- MgCd3Zn2Se6 (P3m1), biaxially strained by +2.4% in the (11-20) plane: SCAN computed smallest direct gap 1.009 eV
- CsIn3Br4 (Cmmm): GGA-PBEsol computed smallest direct gap 1.542 eV
- LiZn2ScO4 (I-42m): GGA-PBEsol computed smallest direct gap 2.802 eV
- MgZn2N2 (P-3m1), biaxially strained by -1% in the (0001) plane: sX-LDA computed smallest direct gap 1.211 eV
- MgGeZn2O4 (Pmm2): r2SCAN-L computed smallest direct gap 2.402 eV
- Al2SbBi (I-42d), lattice parameters set to Ga2SbBi values: HSE computed smallest direct gap 1.259 eV
- wurtzite InP: HSE computed smallest direct gap 1.450 eV [expt.: InP (P63mc): band gap = 1.42 eV (nanostructure, 300 K, photoluminescence)]
- C2H3AgClN (P21/m), pressurized to 1.5 GPa: HSE06+D3(BJ) computed smallest direct gap 4.399 eV
- Sc2S3 (R-3), pressurized to 1 GPa: DD-RSH-CAM computed smallest direct gap 3.232 eV [expt.: Sc2S3 (Fddd) at ambient pressure: band gap = 2.8 eV]
- ordered chalcopyrite ZnSnP2: HSE computed smallest direct gap 1.712 eV [expt.: band gap = 1.64 eV (chalcopyrite, photoelectrochemical measurement)]
- MgZn4Se3Te2 (R3m), +2% biaxial strain in (0001), no Poisson relaxation: GGA-PBEsol computed smallest direct gap 0.532 eV
- Te2P2S (R-3m): BEEF-vdW computed smallest direct gap 0.733 eV
- BaCdF4 (Cmcm): GGA-PBEsol computed smallest direct gap 3.748 eV
- ordered Sn0.125Si0.875 (Cm), biaxially strained by +0.8% in the (001) plane: evGW0@r2SCAN computed smallest direct gap 1.139 eV
- B2 BaTe: MS2 computed smallest direct gap 1.314 eV
- Li2CdSnBr6 (R3): HISS computed smallest direct gap 3.822 eV